First-principles data

rock-salt ThN (Fm-3m) by vdW-DF3-opt2 → volume 17.1 Å³/atom [observed: volume = 17.01 Å³/atom (diffraction)]
chalcopyrite silver aluminium selenide by PBE+D3 → volume 24.2 Å³/atom [observed: volume = 23.83 Å³/atom (diffraction)]
chalcopyrite zinc silicon phosphide by vdW-DF3-opt2 → volume 19.0 Å³/atom
rutile MnF2 (P42/mnm) by BEEF-vdW → volume 13.9 Å³/atom [observed: volume = 13.11 Å³/atom (diffraction)]
ThSi2-type barium digermanide by revPBE+D3 → volume 27.3 Å³/atom [observed: volume = 27.93 Å³/atom (diffraction)]
tetragonal barium carbide (No. 139) by r²SCAN-L → volume 22.8 Å³/atom
YCsTe₃O₈ (No. 148) by PBE → volume 18.3 Å³/atom [observed: volume = 17.48 Å³/atom (298 K, diffraction)]
triiron phosphide (No. 82) by vdW-DF3-opt2 → volume 10.9 Å³/atom
β-brass (CuZn) (Pm-3m) by r2SCAN → volume 12.4 Å³/atom [observed: volume = 12.77 Å³/atom (diffraction)]
chalcopyrite copper aluminum disulfide by HSE06 → volume 18.7 Å³/atom [observed: volume = 18.38 Å³/atom (diffraction)]
Bi₂Ge₃O₉ (No. 176) by HSE06 → volume 15.4 Å³/atom [observed: volume = 14.86 Å³/atom (diffraction)]
sodium bromate (No. 198) by LDA → volume 13.7 Å³/atom [observed: volume = 15.09 Å³/atom (diffraction)]